Computed values

crystal  symmetry  system  measured  functional  remark  result
Hg<sub>2</sub>Zn<sub>2</sub>S<sub>3</sub>Se  #156  -  -  PET-OMat-S (machine-learned potential)  -  lowest ω<sub>opt</sub>(Γ) (< 0 if imaginary) 17.97 1/cm
HfTi5N6  P2/m  -  -  PBEsol  -  lattice parameter a 5.224 Å; b-axis length 3.019 Å; lattice parameter c 7.367 Å; ρ 7.172 g/cm³; average nearest-neighbor distance 2.103 Å; cell angle beta (conventional cell) 90.02 deg
InGaSbAs  #25  -  -  PBEsol  -  G<sub>VRH</sub> 27.67 GPa; VRH Young's modulus 70.62 GPa; ν<sub>VRH</sub> 0.276; empirically estimated Vickers hardness 4.179 GPa; polycrystalline longitudinal sound velocity 4.040 km s⁻¹; polycrystalline shear wave velocity 2.247 km s⁻¹
InAlS<sub>3</sub>  #8  [010] axis strained uniaxially by -2%  -  B3LYP  -  computed band gap 2.2 eV
3C-SiC  #216  [110] axis strained uniaxially by +1.5%  unstrained SiC (β, sphalerite, F-43m): band gap = 2.3 eV (298 K)  WC  -  computed band gap 1.2 eV
ZnSnSe<sub>2</sub>  #187  -  -  r2SCAN+rVV10  doubtful: the cell isn't fully relaxed  computed minimum direct energy gap 0.646 eV
Ge<sub>3</sub>Si<sub>3</sub>N<sub>8</sub>  #146  under biaxial strain of -1.5% in the (0001) plane  -  PBE0@PBE  -  computed band gap 5.5 eV
LaNi2Ge2  I4/mmm  -  -  PET-OMat-S (machine-learned potential)  -  mean atomic volume 18 A^3/atom
Pb<sub>2</sub>NbTiO<sub>6</sub>  #123  -  -  PBE  -  mean atomic volume 13 A^3/atom
GaB<sub>12</sub>C<sub>2</sub>  #166  [0001] axis strained uniaxially by +2.4%  -  PBEsol  -  lattice parameter a 5.617 Å; lattice parameter c 13.08 Å; ρ 3.114 g/cm³; average nearest-neighbor distance 1.699 Å; minimum first-shell coordination distance d<sub>min</sub> of B 1.581 Å; maximum first-shell bond length around boron 1.891 Å
Li2PbHfSe4  Pmm2  at 1 GPa  -  PBEsol  -  maximum first-shell bond length around selenium 2.856 Å; change in cell volume -2.740 %
NaSn<sub>2</sub>  #69  -  NaSn2 (C2/m): volume = 28.91 Å³/atom (150 K, diffraction)  PBE  -  mean atomic volume 29 A^3/atom
VP2O7  P21/c  -  VP2O7 (P21): volume = 12.38 Å³/atom (diffraction)  PET-OMat-S (machine-learned potential)  -  mean atomic volume 14 A^3/atom
TiSi2O6  C2  -  -  rev-vdW-DF2  -  mean atomic volume 14 A^3/atom
TaVN<sub>2</sub>  #123  -  -  revTPSS  -  density of electronic states g(E) within roughly 0.2 eV on either side of the Fermi level 0.535 states/eV per atom; spin polarization ratio near the Fermi energy 27.23 %; largest local spin magnetic moment μ<sub>spin</sub> 1.288 μB
AuCuNiSn  Pmn21  +1% uniaxial strain along [001], other dimensions held  -  LDA  -  density of electronic states g(E) within roughly 0.2 eV on either side of the Fermi level 0.470 states/eV per atom
Li2ZrMoO6  R3  -  -  GW (G0W0@PBE)  -  computed band gap 4.1 eV
Ta<sub>3</sub>Se<sub>4</sub>  #12  -  -  r2SCAN+SOC  -  density of electronic states g(E) within roughly 0.2 eV on either side of the Fermi level 0.475 states/eV per atom
MgAl2  Fd-3m  -  -  PET-OMAD-S (machine-learned potential)  -  mean atomic volume 19 A^3/atom
HfZrS2Se2  -  sheet, +3% biaxial strain in its plane  -  PBEsol  -  electron affinity χ 5.2 eV
sillimanite (Al<sub>2</sub>SiO<sub>5</sub>)  -  [001] axis strained uniaxially by +1%  -  PBEsol  -  orientationally averaged effective hole mass (harmonic average) 2.391 mₑ; strain energy E<sub>s</sub> 0.655 meV/atom; uniaxial stress (tension positive) 2.244 GPa
NbRhCoAg  #47  -  -  MACE-MPA-0 (machine-learned potential)  -  mean atomic volume 15 A^3/atom
TaSiGe2  R3m  -  -  PBE  -  formation enthalpy 0.6 eV per atom
MgPbSn<sub>2</sub>O<sub>6</sub>  #146  -  -  MACE-MPA-0 (machine-learned potential)  -  G<sub>VRH</sub> 46.54 GPa; VRH Young's modulus 122.1 GPa; elastic stiffness constant C<sub>11</sub> 226.8 GPa; elastic stiffness constant C<sub>12</sub> 109.7 GPa; elastic stiffness constant C<sub>13</sub> 56.79 GPa; elastic stiffness constant C<sub>33</sub> 133.2 GPa